Calculated properties

CaLuAl3O7 (space group P2_1) / DFT (r2SCAN) / average volume per atom 12 Å^3/atom
Co2AuTa4Se12 (space group C2/m) / r²SCAN+rVV10 / average volume per atom 21 Å^3/atom
Ba2Au6AlBi (space group R-3m) / DFT (r2SCAN) / average volume per atom 26 Å^3/atom
SrCa4(PO4)3F (space group P63) / DFT (r2SCAN) / average volume per atom 13 Å^3/atom
V$_{6}$PtSn (space group Pm$\bar{3}$, cubic) / DFT (r2SCAN) / average volume per atom 15 Å^3/atom
InSb$_{2}$Te (space group C2/m, monoclinic) / r²SCAN+rVV10 / average volume per atom 30 Å^3/atom
NaCrCl$_{4}$ (space group C2/c, monoclinic) / r²SCAN+U+rVV10 / average volume per atom 24 Å^3/atom
Ca3Rh3Si2 (space group Pnma) / DFT (r2SCAN) / average volume per atom 20 Å^3/atom
Y$_{3}$ZrPt$_{12}$ (space group P4/mmm, tetragonal) / DFT (r2SCAN) / average volume per atom 17 Å^3/atom
RbBe$_{2}$CrF$_{8}$ (space group R$\bar{3}$, rhombohedral) / r²SCAN+U / average volume per atom 13 Å^3/atom
C$_{9}$H$_{18}$Cl$_{4}$N$_{3}$O$_{2}$P$_{3}$ (space group P$\bar{1}$, triclinic) / r²SCAN+rVV10 / average volume per atom 11 Å^3/atom
K$_{2}$PbVCl$_{8}$ (space group P2/m, monoclinic) / r²SCAN+U+rVV10 / average volume per atom 29 Å^3/atom
RbTmBeS$_{3}$ (space group Cmcm, orthorhombic) / DFT (r2SCAN) / average volume per atom 24 Å^3/atom
La$_{2}$NiIr$_{4}$Ge$_{3}$ (space group P$\bar{4}$m2, tetragonal) / DFT (r2SCAN) / average volume per atom 18 Å^3/atom
CrPt$_{2}$Zn (space group I4/mmm, tetragonal) / DFT (r2SCAN) / average volume per atom 14 Å^3/atom
Mg6Ga8Al (space group R-3) / DFT (r2SCAN) / average volume per atom 20 Å^3/atom
Sm3CBr5 (space group P-1) / r²SCAN+rVV10 / average volume per atom 29 Å^3/atom
Ti$_{4}$Cu$_{2}$O (space group Fd$\bar{3}$m, cubic) / DFT (r2SCAN) / average volume per atom 13 Å^3/atom [experimental value: volume = 13.35 Å³/atom (diffraction)]
Cs3Rb2CeF9 (space group P-3m1) / DFT (r2SCAN) / average volume per atom 25 Å^3/atom
ScCuIn (space group P-62m) / DFT (r2SCAN) / average volume per atom 18 Å^3/atom
Ta$_{2}$FeIr$_{9}$ (space group P4/mmm, tetragonal) / DFT (r2SCAN) / average volume per atom 15 Å^3/atom
Sr$_{2}$Ag$_{3}$AlGe$_{4}$ (space group P$\bar{4}$m2, tetragonal) / DFT (r2SCAN) / average volume per atom 21 Å^3/atom
Ca$_{2}$EuAsCl$_{3}$ (space group P4/mmm, tetragonal) / r²SCAN+rVV10 / average volume per atom 28 Å^3/atom
Bi$_{2}$SeSI$_{2}$ (space group Pm, monoclinic) / r²SCAN+rVV10 / average volume per atom 35 Å^3/atom
CsPbMoF$_{6}$ (space group Imma, orthorhombic) / r²SCAN+U / average volume per atom 19 Å^3/atom
Mg$_{2}$Cu$_{6}$P$_{5}$ (space group I4/mmm, tetragonal) / DFT (r2SCAN) / average volume per atom 14 Å^3/atom
ordered SrPdGa$_{0.5}$Al$_{0.5}$ (space group Ibam, orthorhombic) / DFT (r2SCAN) / average volume per atom 24 Å^3/atom
BaRuRhGe2 (space group I-4m2) / DFT (r2SCAN) / average volume per atom 21 Å^3/atom
NaLiGaI$_{3}$ (space group P2$_{1}$/m, monoclinic) / r²SCAN+rVV10 / average volume per atom 35 Å^3/atom
Pd$_{4}$Pt$_{5}$Zn (space group P4/mmm, tetragonal) / DFT (r2SCAN) / average volume per atom 15 Å^3/atom
LaNi$_{2}$SbN (space group Cmcm, orthorhombic) / DFT (r2SCAN) / average volume per atom 16 Å^3/atom
CaPd$_{6}$Si$_{4}$ (space group P$\bar{6}$m2, hexagonal) / DFT (r2SCAN) / average volume per atom 15 Å^3/atom